Calculated properties

monoclinic CsSrFe4As4 (C2/m) / SevenNet-l3i5 (machine-learned potential) (remark: without LO-TO splitting) / ω_max(Γ): 280 cm⁻¹
hexagonal lithium hydride (P63/mmc) / DFT (PBEsol) (remark: without LO-TO splitting) / ω_max(Γ): 1009 cm⁻¹ [lab value: LiH (Fm-3m): highest zone-centre phonon 592.4 cm⁻¹]
trigonal SnSi3 (P3m1), with the lattice vectors of GeSi3 / PET-OMAD-S (machine-learned potential) (remark: without LO-TO splitting) / ω_max(Γ): 521 cm⁻¹
trigonal SnSiO4 (P321) / rigid-ion Morse (force field) (remark: without LO-TO splitting) / ω_max(Γ): 1046 cm⁻¹
YZrPt4 (F-43m) / PET-OMat-S (machine-learned potential) (remark: without LO-TO splitting) / ω_max(Γ): 241 cm⁻¹
trigonal InAlN2 (P3m1), uniaxially strained by +1.5% along [0001] / DFT (PBEsol) (remark: doubtful; without LO-TO splitting) / ω_max(Γ): 692 cm⁻¹
orthorhombic FePt2Ni9 (Cmmm) / EAM (force field) (remark: without LO-TO splitting) / ω_max(Γ): 305 cm⁻¹
trigonal W2Mo (P-3m1), -1.5% isotropic strain within the (0001) plane / DFT (PBE) (remark: without LO-TO splitting) / ω_max(Γ): 238 cm⁻¹
cubic Li2AuGa (F-43m) / DFT-LDA (remark: without LO-TO splitting) / ω_max(Γ): 410 cm⁻¹
cubic Cs2InYBr6 (Fm-3m) / r2SCAN+SOC (remark: without LO-TO splitting) / ω_max(Γ): 185 cm⁻¹
cubic Au8S (F-43m) / PET-OMAD-S (machine-learned potential) (remark: without LO-TO splitting) / ω_max(Γ): 447 cm⁻¹
powellite (calcium molybdenum oxide) / DFT (PBEsol) (remark: without LO-TO splitting) / ω_max(Γ): 879 cm⁻¹ [lab value: highest zone-centre phonon 877 cm⁻¹ (Raman spectroscopy)]